First-principles data

In₂ZrN₂S₂ in P-6m2 / PET-OMAD-S (machine-learned potential) (remark: without LO-TO splitting) / highest zone-center phonon: 620 cm⁻¹
ZnCo₂S₄ (zinc cobalt sulfide) in Fd-3m, biaxially strained by +2.4% in the (110) plane, cell otherwise fixed / PBEsol (remark: doubtful) / hole mass (harmonic mean over directions): 1.873 m_e
ordered CdPbS₁.₅Se₀.₅ in P3m1 / PBEsol / hole mass (harmonic mean over directions): 0.849 m_e
IrCu₂ intermetallic in P-3m1, (0001)-plane biaxial strain: -3% / SCAN (remark: doubtful) / mean Fermi velocity: 5.153 10⁵ m/s
HCoSe₂ in Cmcm, pressurized to 2.5 GPa / PBEsol / density of states within about 0.2 eV of the Fermi level: 0.392 states/eV per atom
Ta₂NbP₃ (tantalum niobium phosphide) in Pmc2₁ / PBE / formation energy: -0.51 eV per atom
ordered TaSi₁.₅Ge₀.₅C₂ in P3m1 / PBE / density of states within about 0.2 eV of the Fermi level: 0.467 states/eV per atom
ordered Si₀.₅Ge₀.₁₂₅Sn₀.₃₇₅ in P2 / PBE / density of states within about 0.2 eV of the Fermi level: 0.030 states/eV per atom
SnPbSSe in Pmc21 / rVV10 / density: 6.485 g/cm³ / mean distance to the nearest neighbour: 2.741 Å / lattice constant a: 4.269 Å / lattice constant b: 4.402 Å / lattice constant c: 11.91 Å / mean distance from the Pb site to its 3 nearest neighbours: 2.909 Å
BaMn₂Sb₂ (barium manganese antimonide) in I4/mmm / PBEsol (remark: not the ground state) / lattice constant a: 4.441 Å / lattice constant c: 12.53 Å / density: 6.595 g/cm³ / mean distance to the nearest neighbour: 2.830 Å; vs measured: a = 4.397, c = 14.33 Å (tetragonal ThCr2Si2-type, single crystal, 300 K, single-crystal XRD)
WSSe in P-3m1, under uniaxial strain of -1.2% in the [1-100] direction / PBE+D3(BJ) / mean transverse strain: 0.203 %
trigonal elemental selenium in P3₂21 / LDA / lowest optical phonon at the zone centre (negative if imaginary): 135.2 cm⁻¹